| Crystal | Symmetry | Case | experiment | Functional | Remark | Result |
|---|---|---|---|---|---|---|
| Ni3In2Bi | P-6m2 | - | - | PBEsol+DMFT | - | largest lasting moment of a d shell in the paramagnet 0.069 μB; largest instantaneous moment of a d shell 0.963 μB; mass enhancement of the quasiparticles 1.302 |
| ilmenite CdO$_3$Sn | #148 | - | band gap 3.07 eV (ilmenite) | evGW@r2SCAN | - | calculated smallest direct gap 3.145 eV |
| tetragonal InNbZn$_2$ | #123 | - | - | DFT-PBEsol | - | bulk modulus 128 GPa |
| NaSbO3 | Cmcm | +2% uniaxial strain along [010], other dimensions held | - | optB88-vdW | - | mean electron effective mass 0.47 m_e |
| Ga4AlAs2Sb3 | Imm2 | +2% biaxial strain in the (100) plane, other dimensions held | - | DFT-PBEsol | - | calculated band gap 0.00 eV |
| hexagonal B$_4$CrW | #191 | - | - | DFT-PBEsol | - | density 9.566 g/cm³; mean distance to the nearest neighbour 1.926 Å; lattice constant a 2.996 Å; lattice constant c 12.47 Å; mean distance from the W site to its 12 nearest neighbours 2.392 Å |
| 6H-SZn | - | - | band gap 3.84 eV (6H) | SCAN | - | calculated band gap 2.59 eV |
| tetragonal Al$_3$MnNi$_2$ | #123 | - | - | DFT-PBEsol | not the ground state | net magnetic moment 0.33 μB/atom |
| orthorhombic N$_4$Nb$_2$TaV | #25 | +1% biaxial strain in the (001) plane | - | DFT-r2SCAN | - | volume 10.5 Å³/atom |
| tetragonal CuMnP$_2$Y | #119 | - | - | SCAN+rVV10 | not the ground state; doubtful: it relaxed to a cell whose proportions differ from the given one's by over 8% | net magnetic moment 0.68 μB/atom |
| orthorhombic AgAuBr$_2$CuI$_2$ | #39 | - | - | DFT-r2SCAN | - | volume 30.6 Å³/atom |
| Bi2Te3-type In$_2$Te$_3$ | - | +0.75% uniaxial strain along [11-20] | unstrained In2Te3 (sphalerite, high-temperature, F-43m): band gap 1.0 eV (298 K, approximate) | r2SCAN+D3(BJ) | - | calculated band gap 0.00 eV |
| tetragonal BCdLiN$_2$ | #119 | - | - | DFT-HSE06 | - | calculated band gap 2.54 eV |
| cubic CoGe | - | +1.5% biaxial strain in the (111) plane | - | optPBE-vdW | - | energy relative to the unstrained cell 4.466 meV/atom; mean in-plane stress, positive in tension 3.769 GPa |
| tetragonal Ag$_3$Ni$_2$ | #139 | - | - | DFT-HSE06 | doubtful: the cell isn't fully relaxed | net magnetic moment 0.39 μB/atom |
| rhombohedral I$_2$SeSr$_2$ | #166 | - | - | AFQMC | - | cohesive energy 3.867 eV/atom |
| orthorhombic Ir$_2$MnTa | #47 | +0.75% biaxial strain in the (001) plane | - | PET-OMat-S (machine-learned potential) | not the ground state | energy relative to the unstrained cell 1.952 meV/atom; mean in-plane stress, positive in tension 2.801 GPa |
| cubic Ca$_2$O$_6$SbY | #225 | - | - | DFT-HSE06 | - | onset of strong absorption (10 per μm) 6.711 eV; reflectance at 589 nm 8.614 %; refractive index at 589 nm 1.831; extinction coefficient at 589 nm 0.000; refractive index at 193 nm 2.332; extinction coefficient at 193 nm 0.116 |
| tetragonal O$_3$SnSr | - | at 1.5 GPa | O3SnSr (Pnma) at ambient pressure: band gap 3.9 eV (powder, 295 K, UV-Vis-NIR reflectance) | DFT-r2SCAN | - | calculated band gap 2.62 eV |
| trigonal HfS$_3$TeV | #156 | +3% biaxial strain in the (0001) plane | - | DFT-r2SCAN | - | net magnetic moment 0.20 μB/atom |
| tetragonal GeInSrZn$_2$ | #107 | - | - | DFT-r2SCAN | - | volume 22.1 Å³/atom |
| KHg4Bi3 | P4/mmm | - | - | DFT (LDA) | - | density of states within about 0.2 eV of the Fermi level 0.407 states/eV per atom |
| LiVPO5 | Pnma | - | - | DFT-r2SCAN | - | formation energy -2.64 eV/atom |
| NaAlSSe | R3m | - | - | SevenNet-0 (machine-learned potential) | - | elastic constant C44 24.27 GPa; Poisson's ratio (Hill average) 0.281; longitudinal speed of sound in a polycrystal 5.421 km/s; transverse speed of sound in a polycrystal 2.992 km/s; elastic Debye temperature 366.5 K |
| cubic CdO$_6$SeSr$_2$ | #225 | - | - | SCAN | - | volume 12.8 Å³/atom |
| monoclinic AsBaSb | #11 | -1% uniaxial strain along [001] | - | OFR2 | - | calculated band gap 0.00 eV |
| orthorhombic Al$_3$As$_2$B$_4$P$_5$ | #44 | -1.5% biaxial strain in the (010) plane | - | DFT-r2SCAN | - | longest distance from Al to its first shell of neighbours 2.359 Å; strain normal to the (010) plane 0.802 % |
| orthorhombic AsBa$_2$BiLi$_2$ | #40 | - | - | vdW-DF-C09 | - | mean electron effective mass 0.30 m_e |
| rhombohedral Al$_7$As$_2$N$_5$ | #160 | - | - | DFT-r2SCAN | - | volume 13.1 Å³/atom |
| orthorhombic ordered Ga$_{0.6}$Al$_{0.4}$P$_{0.8}$Sb$_{0.2}$ | #44 | - | - | OFR2 | doubtful: it includes the strain energy of another functional's geometry | formation energy -0.42 eV/atom |
| rhombohedral In$_2$Sn$_5$ | #166 | - | - | PET-OMat-S (machine-learned potential) | - | formation energy 0.02 eV/atom |
| monoclinic ordered K$_{0.4}$Na$_{0.6}$Br | #12 | - | - | RS-DDH | - | calculated smallest direct gap 6.915 eV |